* monoclinic C2H6Zn in P21/c: HSE06+D3 calculated energy band gap 5.46 eV
* monoclinic Ni4PdCo in C2/m, under uniaxial strain of +3% in the [100] direction: HSE06 calculated energy band gap 0.00 eV
* monoclinic PtSn2ZrSe8 in P2/m, at 3 GPa: LDA calculated energy band gap 0.00 eV
* orthorhombic Ni3MnSe2S2 in Cmm2, with the lattice vectors of CoNi3Se2S2: HSE06 calculated energy band gap 0.00 eV
* ErNiO2 in R-3m: HSE06 (remark: not the ground state; doubtful: the run may have ended in a false, metastable or unconverged electronic or spin state) calculated energy band gap 0.00 eV
* orthorhombic YSi3 in Cmcm, at 2 GPa: LDA calculated energy band gap 0.00 eV
* Lu2OS2 in P21/c, at 5 GPa: PBEsol calculated energy band gap 2.46 eV
* rhombohedral GaInN2 in R-3m: HSE06 calculated energy band gap 1.76 eV; vs lab value: In0.5Ga0.5N (alloy, wurtzite, P63mc): band gap = 1.75 eV (film, 295 K, optical absorption)
* tetragonal YbSbO4 in I41/amd: mBJ (remark: 4f levels left out) calculated energy band gap 4.42 eV
* PoBiBr in P3m1, +3% uniaxial strain along [11-20], other dimensions held: PBE0 calculated energy band gap 1.68 eV
* Pb6CdSe7 in I4/mmm: GW (G0W0@r2SCAN) calculated energy band gap 0.93 eV
* Ca4Al2Ge2AsP in Pm: mTASK calculated energy band gap 0.88 eV
* LiMgPdSn-type CoFeCrGe: HSE12s calculated energy band gap 0.00 eV
* orthorhombic Sn3PdRh2La2 in Amm2, +2% (001) biaxial strain: r²SCAN calculated energy band gap 0.00 eV
* monoclinic Sn4Si9C in Cm: AM05 calculated energy band gap 0.00 eV
* tetragonal InPd2Zr in P4/mmm: HSE06 calculated energy band gap 0.00 eV; vs lab value: InPd2Zr (Heusler, Fm-3m): band gap = 0 eV (a metal, no gap)
* VTi5C6 in C2/m, +1.5% biaxial strain in the (100) plane, other dimensions held: PBEsol+DMFT calculated energy band gap 0.00 eV
* rhombohedral AlCu3Ni3Ag in R3m: HSE06 calculated energy band gap 0.00 eV
* orthorhombic MnTlAgTe2 in F222, at 1.5 GPa: PBEsol calculated energy band gap 0.35 eV
* orthorhombic HCl (hydrogen chloride) in Pnma, at 1.5 GPa: HSEsol calculated energy band gap 7.22 eV
* trigonal Sn2Si5C in P3m1: r²SCAN calculated energy band gap 0.00 eV
* triclinic AuScLu2O6 in P-1, with the lattice vectors of Lu2ScCuO6: HSE06 calculated energy band gap 3.70 eV
* monoclinic PbN3Br in P21/m, with the lattice vectors of PbN3Cl: GW (G0W0@r2SCAN) calculated energy band gap 4.24 eV
* hexagonal Hf6P2As in P-62m: HISS+SOC calculated energy band gap 0.00 eV